Computed values

crystal  space group  theory  calculated band gap [eV]  experimental value
CeNaSe2  R-3m, rhombohedral  r²SCAN  0.98  -
tetragonal strontium stannate  I4/mcm, tetragonal  DD-r2SCANH with spin-orbit coupling  4.78  SrSnO3 (Pnma): band gap = 4.0 eV (approximate value)
CsBe2F5  P31m  GGA-PBE  6.64  -
Li2GeAs2  C2/c  HSE  0.44  -
CrNaRb2F5  P4/mmm, tetragonal  HSE  4.07  -
Ba2MgC4O10  P-1, triclinic  PBE0  5.66  -
Pb9Cs4  I4mm, tetragonal  HSE  1.09  -
Zr5Ge2Te4  R-3m, rhombohedral  GGA-PBE  0.00  -
Sr3N2Te  R3c, rhombohedral  r²SCAN  0.61  -
ZnSeO3·H2O  Ama2  r2SCAN+D4  4.44  -
Li2RbI3  P-4m2, tetragonal  HSE  4.96  -
FeAcO3  Pm-3m, cubic  r2SCAN+U  2.75  -
AuKS2  Pbam, orthorhombic  r²SCAN  1.08  -
ScF3  P6/mmm  PBE0  9.59  -
TiCs2I4Cl2  I4/mmm, tetragonal  r2SCAN+rVV10  0.92  -
Zn3Na2S4  Ibam, orthorhombic  HSE  3.25  -
aluminum nitride (AlN)  -  HSE  5.62  band gap = 6.0 eV (hexagonal)
potassium metavanadate (KVO3)  R-3, rhombohedral  r2SCAN+U  3.01  KVO3 (Pbcm): band gap = 3.1 eV (powder, 295 K, diffuse reflectance)
calcium hydroxide bromide (Ca(OH)Br)  P6_3mc, hexagonal  HSE  5.80  -
CsAuCl3  P-421c  HSE  2.50  -
SnBiBaCsTe5  Cmc2_1, orthorhombic  r2SCAN+rVV10  0.12  -
Sb2SeS2  P2_1, monoclinic  r2SCAN+rVV10  1.40  Sb2SeS2 (alloy, Pnma): band gap = 1.42 eV (film, optical transmission)
RuSb2Te  P-1, triclinic  HSE  0.57  RuSb2Te (skutterudite, Im-3): band gap = 1.2 eV
YScH2Br4  Pm  HSE  3.84  -
B2 germanium telluride  -  r2SCAN+D4  0.00  GeTe (R3m): optical gap = 0.8 eV (crystalline, approximate absorption edge, probably Burstein-shifted above the true gap)
Ni2ScSi  Fm-3m, cubic  r²SCAN  0.00  -
NbAg2RbS4  C2/m, monoclinic  r2SCAN+rVV10  1.86  -
InSc2KSe4  P6_3/mmc, hexagonal  HSE  1.47  -
K2PtS  P-3m1  r²SCAN  0.26  -
In2RaPo4  P4/nbm, tetragonal  r²SCAN  0.71  -
RbSiH3  P21/m  HSE  2.82  -
monoclinic gallium telluride  -  r2SCAN+D4  1.36  band gap = 1.69 eV (298 K)